DFT results

According to DFT (PBE), cubic SnAgKF6 (F-43m) has an electron effective mass of 0.52 electron masses.
According to DFT-LDA, monoclinic ordered Ge1.5Si1.5N4 (Pm) (+1.5% biaxial strain in the (001) plane, other dimensions held) has an electron effective mass of 0.41 electron masses.
According to DFT-LDA, PbCd3Se2Te2 (Pm) has an electron effective mass of 0.27 electron masses.
According to DFT-LDA, wurtzite BeS (P63mc) has an electron effective mass of 0.41 electron masses.
According to DFT (PBEsol), arsenopyrite FeAsS (-2.25% biaxial strain in the (001) plane, other dimensions held) has an electron effective mass of 2.29 electron masses.
At the revTPSS level, Na2Ti3Cl8 (R3m) (remark: doubtful) shows an electron effective mass of 4.40 electron masses.
According to r2SCAN meta-GGA, hexagonal Ca2H3PO6 (P-62m) (+3.6% uniaxial strain along [0001]) has an electron effective mass of 0.60 electron masses.
According to DFT (PBE), wurtzite MgO has an electron effective mass of 0.34 electron masses.
According to LAK, monoclinic ordered Sc0.5Al0.5N (Cm) (-3% uniaxial strain along [001]) has an electron effective mass of 0.85 electron masses.
At the r2SCAN meta-GGA level, monoclinic ZrHfSr2O6 (P21/c) (+2.4% biaxial strain in the (001) plane) shows an electron effective mass of 0.63 electron masses.
According to DFT (PBE), open-framework Si (Si24) has an electron effective mass of 0.30 electron masses. Measurements on Si (Fd-3m) find an electron mass of 0.26 mₑ (a conductivity mass).
According to DFT (PBE), monoclinic Sn2CdZnO6 (Cm) (-2.25% uniaxial strain along [001]) has an electron effective mass of 0.20 electron masses.